DFT results

Compound & Symmetry & System & experiment & Functional & Remark & Result \\
\hline
Nb4TiC3 & P63/mmc & at 8 GPa & - & PBEsol & - & volume 12.5 Å³ per atom \\
AlFeCu$_2$ & Fm$\bar{3}$m & - & - & r2SCAN & not the ground state & magnetization M 0.78 Bohr magnetons per atom \\
In$_8$RhLa$_2$ & P4/mmm & - & - & PBEsol & - & formation energy from the elements -0.51 eV per atom \\
InRhCe & P$\bar{6}$2m & - & a = 7.547, c = 4.05 Å (Fe2P type) & r2SCAN & - & cell length a 7.576 Å; length of lattice vector c 3.941 Å; theoretical density 9.100 g/cc; mean NN distance 2.865 Å; shortest Rh nearest-neighbour distance 2.742 Å; first-shell Rh bond distance (max.) 3.017 Å \\
MoCl$_3$ & Pm$\bar{3}$m & at 1 GPa & MoCl3 (C2/c) at ambient pressure: volume 22.32 Å³/atom (diffraction) & MS-PBEl & - & volume 27.2 Å³ per atom \\
In$_3$CuAg$_{12}$ & P4/mmm & - & - & PBEsol & - & volume 17.1 Å³ per atom \\
beta1-Ni$_3$Si & - & - & - & r2SCAN & - & volume 10.4 Å³ per atom \\
Cu3TeO3F3 & R3 & - & - & PBEsol+D3(BJ) & - & electronic DOS in a window of about ±0.2 eV centered on the Fermi energy 0.542 states/eV per atom; spin polarisation in the vicinity of the Fermi level -77.33 %; maximum spin magnetic moment on a single atom 0.598 μB \\
ordered LiIn$_{0.5}$Al$_{0.5}$Se$_{0.75}$S$_{1.25}$ & P1 & +1% biaxial strain in the (100) plane & - & PBEsol & - & cell length a 6.714 Å; b 6.832 Å; length of lattice vector c 8.179 Å; theoretical density 3.276 g/cc; mean NN distance 2.361 Å; shortest Al nearest-neighbour distance 2.260 Å \\
AlTlMgTe$_4$ & I$\bar{4}$ & - & - & rVV10 & - & volume 35.1 Å³ per atom \\
MgZnSe2 & R3m & - & - & LDA & - & m$_h$* (harmonic average over directions) 0.327 m0 \\
W$_3$NbS$_4$Se$_4$ & P$\bar{6}$m2 & -3% biaxial strain in the (0001) plane & - & r2SCAN+D3(BJ) & - & volume 18.6 Å³ per atom \\
BaTiP2 & R-3m & on the lattice of BaHfP2 & - & r2SCAN & - & electronic DOS in a window of about ±0.2 eV centered on the Fermi energy 0.211 states/eV per atom; mean Fermi speed 4.410 10⁵ m/s; modulus of rigidity (Hill average) 36.33 GPa; VRH Young's modulus 89.22 GPa; C11 94.24 GPa; C12 26.91 GPa \\
MgCaRb$_2$Sb$_2$ & P$\bar{4}$m2 & -0.5% uniaxial strain along [001] & - & r2SCAN & - & theoretical band gap 1.64 eV \\
VBr$_3$ & C2/m & - & - & LDA & - & magnetization M 0.50 Bohr magnetons per atom \\
In$_2$Fe$_3$B$_2$ & Cmmm & no spin & - & PBEsol & - & electronic DOS in a window of about ±0.4 eV centered on the Fermi energy 1.183 states/eV per atom; energy relative to the ferromagnetically initialized state 114.7 meV per Fe atom \\